At the DFT-r2SCAN level, beta-lithium gallate shows a mass density of 4.21 g/cm^3, a decomposition energy ΔEd (compound minus competing phases) of -87 meV atom⁻¹ and an E_coh of 4.74 eV/atom. Measurements on it find a density of 4.175 g/cm³ (orthorhombic).

At the DFT-r2SCAN level, MgPuO4 (Cmmm) shows a theoretical minimum direct band gap of 0.68 eV.

At the r²SCAN+rVV10 level, BaNaBO3 (C2/m) shows a mass density of 4.57 g/cm^3, a decomposition energy ΔEd (compound minus competing phases) of -38 meV atom⁻¹ and an E_coh of 5.82 eV/atom.

According to r²SCAN+rVV10, ZrRhSb (F-43m) has a magnetization M of 0.00 μ_B/atom.

According to DFT-r2SCAN, Nb2Ti2SrO6 (P4/mmm) has a magnetization M of 0.00 μ_B/atom.

According to DFT-r2SCAN, PdRhO2 (R-3m) has a theoretical band gap Eg of 0.00 eV. Measurements on it find a band gap of 0 eV (metallic, no gap).

According to DFT-HSE06, Cs2CoPd2Se4 (Fmmm) has a theoretical band gap Eg of 1.82 eV.

At the r²SCAN+U level, V4LiO10 (Pmn2_1) shows a volume of 12.2 Å3/atom.

At the DFT-r2SCAN level, an anti-K2NiF4-type Ba4Sb2O(110) slab shows a specific surface energy of 0.49 J/m^2.

According to DFT-r2SCAN, Ga5Co2Nd (Immm) has an incompressibility of 101 GPa.

According to derived from the RPA on a second structure type (on r²SCAN's orbitals), NiLaSb (F-43m) has an absolute RPA energy difference relative to the ZrBeSi-type structure of 21 meV atom⁻¹.

At the vdW-DF3-opt2 level, PdSeO3 (palladium selenite) (P2_1/m) shows a mass density of 5.16 g/cm^3 and a decomposition energy ΔEd (compound minus competing phases) of 4 meV atom⁻¹.